With rev-vdW-DF2, we obtain for In$_{2}$ZrCl$_{6}$ in #162 a cell volume per atom of 31.8 A^3/atom.

Calculations on Ba$_{2}$PbZr$_{3}$O$_{9}$ in #5 (under biaxial strain of +2.4% in the (100) plane) with GGA-PBEsol yield a cell volume per atom of 15.0 A^3/atom.

Calculations on In$_{3}$AlP$_{2}$Sb$_{2}$ in #38 with PET-MAD-S 1.6+D3(BJ) (machine-learned potential) yield a cell volume per atom of 28.2 A^3/atom.

As measured, C10H10Cl4N2Pt (C2/m) at ambient pressure has a volume of 11.74 Å³/atom (173 K, diffraction). Calculations on C$_{10}$H$_{10}$Cl$_{4}$N$_{2}$Pt in #12 (at 6 GPa) with HSE06+D3(BJ) yield a cell volume per atom of 9.5 A^3/atom.

Calculations on Cd$_{2}$SeTe in #129 with r2SCAN+rVV10 (remark: doubtful: two programs disagree under rev-vdW-DF2) yield a cell volume per atom of 25.4 A^3/atom.

With HSE06+D3, we obtain for SnBr$_{3}$ in #148 a cell volume per atom of 43.5 A^3/atom.

With MACE-MPA-0 (machine-learned potential), we obtain for Cd$_{3}$WN$_{4}$ in #121 a cell volume per atom of 15.8 A^3/atom.

With SevenNet-l3i5+D3(BJ) (machine-learned potential), we obtain for GaAlPAs in Pmm2 (+2.25% biaxial strain in the (100) plane) a cell volume per atom of 22.0 A^3/atom.

Calculations on V$_{4}$ZnC$_{2}$As in #187 (+1.5% uniaxial deformation along [11$\bar{2}$0]) with r²SCAN yield a cell volume per atom of 11.9 A^3/atom.

Calculations on fcc Ar in Fm-3m with r2SCAN+D3(BJ) yield a cell volume per atom of 37.1 A^3/atom.

Experimentally, ScB12 (Fm-3m) at ambient pressure has a volume of 7.80 Å³/atom (diffraction). Calculations on scandium dodecaboride in #225 (at 1.5 GPa) with WC yield a cell volume per atom of 7.6 A^3/atom.

When unstrained SiC (P3m1) is measured, the volume is 10.33 Å³/atom (diffraction). Calculations on 36H-SiC in P3m1 (+4.5% uniaxial strain along [0001]) with GGA-PBEsol yield a cell volume per atom of 10.7 A^3/atom.

With MACE-MPA-0 (machine-learned potential), we obtain for silver lanthanum double tungstate in #82 (+0.5% uniaxial deformation along [110]) a cell volume per atom of 14.6 A^3/atom.

With MACE-MPA-0 (machine-learned potential), we obtain for CoNi$_{3}$Al$_{4}$ in #47 (under biaxial strain of -1% in the (100) plane) a cell volume per atom of 11.8 A^3/atom.

With HSE, we obtain for LiScHfCoCu$_{2}$Al$_{3}$ in #6 a cell volume per atom of 15.3 A^3/atom.

Calculations on HfTiGe$_{2}$O$_{8}$ in #82 (under biaxial strain of -0.8% in the (001) plane) with PET-MAD-S 1.6 (machine-learned potential) yield a cell volume per atom of 9.8 A^3/atom.